DFT results

[optB86b-vdW] disilver carbonate (space group C2/m, no. 12): formation energy from the elements = -0.8 eV per atom; vs experiment: Ag2CO3 (P21/m): formation enthalpy = -505.8 kJ/mol (298 K)
[r²SCAN+rVV10] Ne2MoS2 (space group P-3m1, no. 164): formation energy from the elements = -0.6 eV per atom
[DFT-r2SCAN] W2TaHf2C5 (space group I4/mmm, no. 139): volume per atom = 11 A^3/atom
[r²SCAN+rVV10] Bi2LaO4I (space group P4mm, no. 99): volume per atom = 20 A^3/atom; vs experiment: Bi2LaO4I (P4/mmm): volume = 19.32 Å³/atom (diffraction)
[DFT-PBE] Pt2LaB (space group P6222, no. 180), ISPIN = 1: compression modulus = 129 GPa
[DFT-r2SCAN] Ni3Ca2Ge2Si2 (space group P-4m2, no. 115): formation energy from the elements = -0.5 eV per atom
[r²SCAN+U] BaFeSi2O6 (space group C2/c): largest atomic magnetic moment = 3.52 μ_B, magnetisation μ_0M = 0.00 T, energy gain of the FM state over the most stable alternative spin configuration = -1 meV per magnetic atom
[DFT-r2SCAN] Ga3Co2Y (space group P6/mmm, no. 191), ISPIN = 1: formation energy from the elements = -0.4 eV per atom
[DFT-PBE] Ga3NbZr2Sc2 (space group I4/m, no. 87): compression modulus = 103 GPa
[DFT-r2SCAN] SrBaO2 (space group P4/nmm, no. 129): volume per atom = 19 A^3/atom
[r²SCAN+U+rVV10] VCr2O6 (space group P42/mnm, no. 136): magnetic moment = 0.6 μ_B/atom
[TASK] CdB6O10 (space group C2): theoretical difference between the minimum direct gap and the fundamental gap with the TASK functional = 0.23 eV